Computed values

Formula  Space group  Case  Theory  Remark  Result  observed
Ge2SbAlSe5  P3m1  2D form, 1L  DFT (LDA)  doubtful: it includes the strain energy of another functional's geometry  formation energy -0.35 eV atom⁻¹  -
hexagonal LaCl3  P6_3/m  neutral H_i center, supercell size: 24 atoms  DFT-PBE  -  maximum displacement of a host atom from its unrelaxed position 0.272 Å  -
SnNb3  Pm-3m  -  PET-OMat-S (machine-learned potential)  -  cell volume per atom 19.0 Å³ per atom  SnNb3 (Pm-3n): volume = 18.49 Å³/atom (diffraction)
CuSrSb  P6_3/mmc  -  PET-OMAD-S (machine-learned potential)  -  cell volume per atom 25.1 Å³ per atom  -
Au  Fm-3m  (001) surface, 12.4 Å film  DFT-PBE  doubtful: it includes the strain energy of another functional's geometry  surface energy 0.86 J m-2  Au (Fm-3m): mean surface energy = 1.41 J/m² (at melting point, in vacuum, zero creep)
AuCu3-type Bi3La  -  -  DFT (LDA)  -  formation energy -0.62 eV atom⁻¹  -
SnTaS4  P2/m  2D form, 1L  rev-vdW-DF2  -  formation energy -0.73 eV atom⁻¹  -
ZrHfN2  R-3m  neutral V_N center, supercell size: 28 atoms  DFT-PBEsol  -  electronic density of states near the Fermi level (within about 0.4 eV) 0.330 states/eV per atom  -
ferroelectric LiNbO3  R3c  -  DFT-HSE06  -  calculated energy band gap 4.86 eV  band gap = 4.0 eV (trigonal)
Cr3Si-type OsMo3  -  -  DFT-r2SCAN  -  electronic density of states near the Fermi level (within about 0.4 eV) 0.925 states/eV per atom  -
body-centered tetragonal Sn  I4/mmm  -  DFT-PBEsol  -  electronic density of states near the Fermi level (within about 0.4 eV) 0.540 states/eV per atom  -
Ta2LiNaO6  R3  -  DFT-PBEsol  -  calculated energy band gap 3.33 eV  -
AlTa3CN3  Pmm2  -  DFT-r2SCAN  -  formation energy -0.92 eV atom⁻¹  -
(010)-oriented VHfSi4 surface  Amm2  5.4 Å thin film  DFT-PBE  -  average nearest-neighbor distance ⟨dNN⟩ 2.497 Å; geometric slab thickness excluding atomic radii 3.979 Å; shortest interatomic distance d_min 2.379 Å  -
Pd2SiGe  Pmc21  Ga substituting for Si, 1 in 8  DFT-PBEsol  -  lattice parameter along the a axis 3.471 Å; b lattice parameter 6.196 Å; c-axis lattice parameter 5.665 Å; average distance from the impurity site to the 8 nearest atoms 2.661 Å; volumetric strain based on volume per atom 0.279 %  -
(010)-oriented WVGe2Si2 surface  Cmmm  12.0 Å thin film  WC  doubtful: it includes the strain energy of another functional's geometry  surface energy 1.94 J m-2  -